{"formula": "thorium disulfide", "sg": "P4/nmm", "xc": "AM05", "volume [Å3/atom]": 22.1, "expt.": "ThS2 (Pnma): volume = 22.29 Å³/atom (diffraction)"}
{"formula": "Au5Cu3", "sg": "P4/mmm", "xc": "MACE-MPA-0 (machine-learned potential)", "volume [Å3/atom]": 15.9}
{"formula": "rock-salt SnS", "sg": "Fm-3m", "case": "at 4.5 GPa", "xc": "vdW-DF2", "volume [Å3/atom]": 25.5, "expt.": "SnS (Fm-3m) at ambient pressure: volume = 24.39 Å³/atom (diffraction)"}
{"formula": "MnPdP", "sg": "P4/nmm", "xc": "r2SCAN+rVV10", "remark": "doubtful", "volume [Å3/atom]": 14.9}
{"formula": "InAgSe2", "sg": "P-42_1m", "xc": "GGA-PBEsol", "volume [Å3/atom]": 23.0, "expt.": "InAgSe2 (I-42d): volume = 27.00 Å³/atom (diffraction)"}
{"formula": "SmTeF", "sg": "P4/nmm", "xc": "GGA-PBEsol", "volume [Å3/atom]": 21.3}
{"formula": "Na3SeH", "sg": "Pm-3m", "xc": "GGA-PBEsol", "volume [Å3/atom]": 18.2}
{"formula": "orthorhombic vanadium(V) oxide", "sg": "Pmmn", "xc": "PET-OMAD-S (machine-learned potential)", "volume [Å3/atom]": 12.8, "expt.": "volume = 12.65 Å³/atom (diffraction)"}
{"formula": "rhombohedral perovskite potassium niobate", "case": "under biaxial strain of -1.5% in the (11-20) plane", "xc": "GGA-PBEsol", "volume [Å3/atom]": 12.6, "expt.": "unstrained KNbO3 (P4mm): volume = 12.98 Å³/atom (diffraction)"}
{"formula": "Ni3Al5", "sg": "C2/m", "case": "under biaxial strain of -1.5% in the (001) plane", "xc": "GGA-PBEsol", "volume [Å3/atom]": 12.8}
{"formula": "Lu2CuO4", "sg": "I4/mmm", "xc": "GGA-PBEsol", "volume [Å3/atom]": 11.6}
{"formula": "CH7N7O4", "sg": "Pc", "case": "P = 1.5 GPa", "xc": "LDA", "volume [Å3/atom]": 7.9, "expt.": "CH7N7O4 (Pc) at ambient pressure: volume = 9.59 Å³/atom (293 K, diffraction)"}
{"formula": "KCl2", "sg": "C2/m", "xc": "r2SCAN+D3(BJ)", "volume [Å3/atom]": 31.1}
{"formula": "m-Nb12O29", "case": "under biaxial strain of -1.6% in the (100) plane", "xc": "SevenNet-l3i5 (machine-learned potential)", "volume [Å3/atom]": 14.5, "expt.": "unstrained Nb12O29 (C2/m): volume = 13.96 Å³/atom (diffraction)"}
{"formula": "inverse Heusler Mn2CoGe", "xc": "GGA-PBEsol", "remark": "doubtful", "volume [Å3/atom]": 11.3}
{"formula": "SrNbSb2", "sg": "R-3m", "xc": "r²SCAN", "volume [Å3/atom]": 28.1}
{"formula": "TaRu2Ni3Al4", "sg": "P4mm", "xc": "GGA-PBEsol", "volume [Å3/atom]": 12.9}
{"formula": "Sc3Ti5C8", "sg": "R-3m", "xc": "r²SCAN", "volume [Å3/atom]": 11.1}
{"formula": "Rb2MnF5", "sg": "P4/mmm", "xc": "PET-OMat-S (machine-learned potential)", "volume [Å3/atom]": 20.2}
{"formula": "AgAlSiTe4", "sg": "I-4", "case": "+0.8% uniaxial strain along [001]", "xc": "LAK", "volume [Å3/atom]": 33.1}
{"formula": "BaSrPb2Se4", "sg": "P2/m", "xc": "PET-MAD-S 1.6 (machine-learned potential)", "volume [Å3/atom]": 31.6}
{"formula": "LaCoIrAsP", "sg": "C222", "xc": "HSE", "volume [Å3/atom]": 17.5}
{"formula": "silica", "sg": "P2_12_12_1", "case": "under biaxial strain of +0.5% in the (001) plane", "xc": "MACE-MPA-0 (machine-learned potential)", "volume [Å3/atom]": 15.7, "expt.": "unstrained SiO2 (P212121): volume = 15.57 Å³/atom (diffraction)"}
{"formula": "SnSi5Ge6", "sg": "C222", "xc": "LDA", "volume [Å3/atom]": 22.1}
{"formula": "CSi5", "sg": "C222", "xc": "mBEEF", "volume [Å3/atom]": 16.2}
{"formula": "fluorite-type platinum dialuminide", "xc": "SCAN+rVV10", "volume [Å3/atom]": 16.7, "expt.": "volume = 17.20 Å³/atom (diffraction)"}
{"formula": "Ge2Al2S5", "sg": "P-3m1", "xc": "r2SCAN+rVV10", "volume [Å3/atom]": 18.8}
{"formula": "Mg4Bi3SbO14", "sg": "C2/m", "xc": "GGA-PBEsol", "volume [Å3/atom]": 12.3}
{"formula": "CTi2", "sg": "P-3m1", "xc": "MS0", "volume [Å3/atom]": 13.3}
{"formula": "Na2MgSiS4", "sg": "I-42m", "xc": "GGA-PBEsol", "volume [Å3/atom]": 19.7}
{"formula": "Au2Ga", "sg": "P63/mmc", "xc": "r²SCAN", "volume [Å3/atom]": 17.1, "expt.": "Au2Ga (Cmc21): volume = 16.81 Å³/atom (diffraction)"}
{"formula": "L10 CoPt", "sg": "P4/mmm", "case": "uniaxial strain ∥ [001]: -0.5%", "xc": "r²SCAN", "volume [Å3/atom]": 13.3, "expt.": "unstrained CoPt (P4/mmm): volume = 13.34 Å³/atom (diffraction)"}